First-principles data

At the rev-vdW-DF2 level, tetragonal GeS₂ (I4̄2d) shows an average volume per atom of 23.4 Å³/atom. In the lab, GeS2 (I-42d) shows a volume of 22.88 Å³/atom (diffraction).

According to r2SCAN+D3(BJ)-ATM, BaLuO6Br (P312) (at 9 GPa) has an average volume per atom of 14.1 Å³/atom.